Computed values

With DFT (PBEsol), we obtain for vacancy-ordered double perovskite Cs2TeCl6 (Fm-3m) a theoretical band-gap energy of 2.56 eV. Measurements on Cs2TeCl6 (Fm-3m) find an optical gap of 3.15 eV (powder, 300 K, UV-vis absorption).
Calculations on Zr<sub>3</sub>O (No. 182) (ε_[11-20] = -0.5%, uniaxial) with DFT (PBE) yield a theoretical band-gap energy of 0.00 eV.